{"formula": "rhombohedral Bi", "sg": "R-3m", "case": "(10-11) surface, 11.3 Å film", "lab value": "Bi (phase not stated): mean surface energy 0.55 J/m² (523 K)", "xc": "DFT-LDA", "remark": "doubtful: it includes the strain energy of another functional's geometry", "surface energy [J/m²]": 0.5}
{"formula": "Mn4Co3NiAl4Si4", "sg": "No. 215", "xc": "r²SCAN", "remark": "doubtful", "density of states within about 0.4 eV of the Fermi level [states/eV per atom]": 0.448}
{"formula": "rock-salt NaBr", "sg": "Fm-3m", "lab value": "band gap 7.1 eV", "xc": "GGA-PBE", "calculated band gap [eV]": 4.1}
{"formula": "RuNiSi4", "sg": "P4/mmm", "case": "neutral Si-on-Ni antisite, 24-atom cell", "xc": "SCAN", "density of states within about 0.4 eV of the Fermi level [states/eV per atom]": 0.261}
{"formula": "TaVC2", "sg": "No. 166", "case": "(10-10) surface, 5.3 Å thick film", "xc": "PET-OMat-S (machine-learned potential)", "surface energy [J/m²]": 3.0}
{"formula": "half-Heusler MnCoSb", "sg": "F-43m", "xc": "GGA-PBE", "density of states within about 0.2 eV of the Fermi level [states/eV per atom]": 0.598, "mean Fermi velocity [10⁵ m/s]": 3.226, "spin polarisation near the Fermi level [%]": 84.58, "largest spin moment on one atom [μB]": 3.184}
{"formula": "TiMo", "sg": "No. 65", "case": "(1 0 0) surface, 10.9 Å thick film", "xc": "SCAN", "density of states within about 0.2 eV of the Fermi level [states/eV per atom]": 1.173}
{"formula": "NiCuAl5", "sg": "No. 160", "case": "In-on-Al substitution (site 3 of 5), on 1 of 20 sublattice sites", "xc": "GGA-PBE", "remark": "doubtful: it includes the strain energy of another functional's geometry", "substitution energy [eV]": 1.0}
{"formula": "ZrSiO4", "sg": "I41/amd", "lab value": "volume 10.91 Å³/atom (diffraction)", "xc": "GGA-PBE", "volume [Å³ per atom]": 11}
{"formula": "ordered Mg0.5Zn0.5O", "sg": "No. 156", "case": "(11-20) surface, 4.9 Å thick film", "lab value": "Mg0.5Zn0.5O (alloy, P63mc): band gap 4.5 eV (film)", "xc": "PBE+D3", "calculated smallest direct gap [eV]": 2.270}
{"formula": "BiSb3SeTe5", "sg": "No. 8", "case": "free-standing 2D crystal, 2 layers thick", "xc": "DFT-LDA", "electron affinity [eV]": 4.7}
{"formula": "NaBi", "case": "(110) slab, approx. thickness: 7 Å, orientation: {100} (parent cubic basis), substitution: Li for outermost Na", "xc": "GGA-PBE", "remark": "doubtful", "density of states within about 0.2 eV of the Fermi level [states/eV per atom]": 0.923}